Simulation summary

BiSrCs (P4/nmm, #129) | HSEsol | calculated VBM–CBM gap 1.36 eV
IrPtCs2O4 (C2/m, #12) | r²SCAN (remark: the magnetic order is undecided) | total magnetic moment per atom 0.05 μB per atom
CsTlHfO3 (Cmcm) | an optimally tuned hybrid (PBE-based, with a spin-orbit correction) | calculated Eg,dir − Eg,fund (OT hybrid functional) 0.04 eV
Tl2CsBrF2 (P6_3/mmc, #194) | r2SCAN+rVV10 | ρ_calc 6.80 g/cm3 | formation energy ΔEcp relative to the most competing phases 71 meV atom⁻¹ | E_coh per atom 3.33 eV/atom
AgTlSe (Pnma, #62) | an optimally tuned hybrid (PBE-based, with a spin-orbit correction) | calculated Eg,dir − Eg,fund (OT hybrid functional) 0.09 eV
VYbO4 (I4_1/amd, #141) | r²SCAN | Li storage capacity down to 0.05 V 558 mAh/g | ΔV/V0 after Li uptake to a lower cutoff of 0.05 V 45 %
Th2S3 (Pnma, #62) | r²SCAN (remark: the magnetic order is undecided) | total magnetic moment per atom 0.06 μB per atom
Mn3CrBaAs3 (Cmme, #67) | r²SCAN | E_form -0.71 eV/atom
ZrFe4As2 (P42/mnm) | r²SCAN | E_form -0.35 eV/atom
RuPSe (P2_1/c, #14) | GGA-PBEsol | calculated minimum direct band gap 1.39 eV
Pt3V2 (I4/mmm, #139) | r2SCAN+D4 | largest atomic magnetic moment 0.98 μB | spontaneous magnetization 0.00 T | unsigned degree of spin polarisation at EF 0.0 %
In2Mg2Te5 (C2, #5) | GGA-PBE | ρ_calc 4.61 g/cm3 | formation energy ΔEcp relative to the most competing phases 18 meV atom⁻¹ | E_coh per atom 2.75 eV/atom
MnKCs2F6 (I4/mmm, #139) | r2SCAN+U (remark: the magnetic order is undecided) | total magnetic moment per atom 0.40 μB per atom
Ca3Mn2N2F4 (R-3m) | r²SCAN | largest atomic magnetic moment 3.53 μB | spontaneous magnetization 0.00 T | ferromagnetic stabilization energy relative to the lowest competing magnetic order -574 meV per magnetic atom
NiSb3 (Im-3) | r2SCAN+rVV10 | total magnetic moment per atom 0.00 μB per atom
FeMn4Cl10 (Pnnm, #58) | r²SCAN | E_form -1.50 eV/atom
FeKCl4 (I-4, #82) | r2SCAN+U | volume 29.5 Å³ per atom [lab value: FeKCl4 (P21): volume = 29.37 Å³/atom (293 K, diffraction)]
RuLa3I3 (P2_1/m, #11) | GGA-PBE | E_form -1.12 eV/atom
Pt5LaGe (R-3m, #166) | r²SCAN | volume 18.0 Å³ per atom
CeB12 (Fm-3m, #225) | r²SCAN | volume 8.2 Å³ per atom
CuZnVSe4 (I-4) | r2SCAN+rVV10 | shear modulus 17.9 GPa | Young modulus 46.9 GPa
PdCs2C2 (P-3m1, #164) | HSE | calculated minimum direct band gap 2.61 eV
RhSbO4 (I4_1md, #109) | r2SCANh | calculated minimum direct band gap 1.97 eV | ρ_calc 7.24 g/cm3
AgCaP (P-62m, #189) | r2SCAN+rVV10 | volume 19.6 Å³ per atom [lab value: volume = 19.93 Å³/atom (diffraction)]
CoZnCa3O6 (R-3c, #167) | r2SCAN+U | volume 11.3 Å³ per atom
BaSO4 (I4_1/a, #88) | GGA-PBE | total magnetic moment per atom 0.00 μB per atom
Ru4MnSi3 (Im-3m, #229) | GGA-PBE | ρ_calc 8.89 g/cm3 | formation energy ΔEcp relative to the most competing phases -8 meV atom⁻¹ | E_coh per atom 6.13 eV/atom | total density of states (TDOS) at EF 0.20 per eV per atom
Ta2ZnO6 (P2_1/c, #14), non-spin-polarized | r²SCAN | ρ_calc 8.46 g/cm3 | E_coh per atom 6.60 eV/atom
BeSO4 (F-43m) | r²SCAN | ρ_calc 1.97 g/cm3 | formation energy ΔEcp relative to the most competing phases 83 meV atom⁻¹ | E_coh per atom 4.92 eV/atom [lab value: BeSO4 (tetragonal, I-4): density = 2.5 g/cm³ (298 K)]
KCs2As (P6_3/mmc, #194) | GGA-PBE | E_form -0.30 eV/atom
Au5Tl4Te4 (P-1, #2) | GGA-PBEsol | volume 27.8 Å³ per atom
Ir2ThB2 (I4/mmm, #139) | r²SCAN | volume 14.9 Å³ per atom